[GGA-PBE] HfSi8Ti3Zr4 [Pm], under biaxial strain of +1.5% in the (001) plane, other dimensions fixed: density of states within about 0.4 eV of the Fermi level = 0.386 states/eV per atom, energy relative to the unstrained cell = 7.551 meV/atom, mean in-plane stress, positive in tension = 4.765 GPa
[DFT-LDA] MoO6Te [P4/mmm] (remark: doubtful): density of states within about 0.2 eV of the Fermi level = 0.139 states/eV per atom
[MACE-MPA-0 (machine-learned potential)] HfN4NbTi2 [P2/m], under 12 GPa: volume = 10.0 Å³/atom
[GGA-PBEsol] BaPbHf2O6 [Pmm2]: formation energy = -2.98 eV/atom
[GGA-PBEsol] S4SnW [Imma], +1% [010] uniaxial strain, lateral dimensions fixed: calculated band gap = 0.00 eV
[GGA-PBEsol] Al4As3P [Amm2]: lattice constant a = 3.982 Å, lattice constant b = 7.959 Å, lattice constant c = 11.25 Å, density = 3.389 g/cm³, mean distance to the nearest neighbour = 2.417 Å, shortest distance from Al to its first shell of neighbours = 2.391 Å
[GGA-PBE] cubic BZO: volume = 15.2 Å³/atom; vs measured: volume 14.73 Å³/atom (diffraction)
[SevenNet-l3i5 (machine-learned potential)] magnetite (ferrosoferric oxide) [Fd-3m], +2% [001] uniaxial strain, lateral dimensions fixed: energy relative to the unstrained cell = 2.242 meV/atom, uniaxial stress, positive in tension = 3.300 GPa
[r²SCAN] C7Ge5 [Cm], under biaxial strain of -2.25% in the (010) plane, other dimensions fixed: density of states within about 0.4 eV of the Fermi level = 0.125 states/eV per atom, energy relative to the unstrained cell = 7.253 meV/atom, mean in-plane stress, positive in tension = -5.245 GPa
[GW (G0W0 from PBE)] TlI [Fm-3m], +1% biaxial strain in the (001) plane, other dimensions held: calculated smallest direct gap = 3.406 eV; vs measured: unstrained TlI (Cmcm): band gap 2.79 eV
[PET-MAD-S 1.6 (machine-learned potential)] CdSSeZn [P3m1], (0001) plane strained biaxially by +1.5%: energy relative to the unstrained cell = 3.346 meV/atom, mean in-plane stress, positive in tension = 1.478 GPa
[DFT-LDA] AlBN2 [P-6m2] (remark: doubtful: it relaxed to a cell whose proportions differ from the given one's by over 8%): formation energy = -0.89 eV/atom